C7H8AgN3O4 (P-1): calculated and measured properties

Volume
- experiment: 9.93 Å³/atom (173 K, diffraction)
- experiment: 10.18 Å³/atom (153 K, diffraction)
- calculated, r2SCAN+D3(BJ): 9.79 Å³/atom
- calculated, rVV10: 9.965 Å³/atom
- calculated, HSE06+D3(BJ): 10.14 Å³/atom
- calculated, r2SCAN+rVV10: 9.42 Å³/atom
- calculated, DFT (LDA): 9.292 Å³/atom